Calculated properties

We ran GW (G0W0@PBE) on Mg2ZnO3 [#164] (-3% [0001] uniaxial strain, lateral dimensions fixed) and found that its computed E_g (direct) is 5.477 eV.
We ran B3LYP on Cd3ZnO4 [P-43m] and found that its computed E_g (direct) is 1.548 eV. As measured, Cd3ZnO4 (alloy, Fm-3m) has an optical gap of 2.8 eV.
We ran DFT-LDA on TiSiO4 [#65] (+1.5% biaxial strain parallel to (001)) and found that its computed E_g (direct) is 1.058 eV.
When Li2CuClBr2 [#156] is calculated with DFT-LDA, the computed E_g (direct) is 2.087 eV.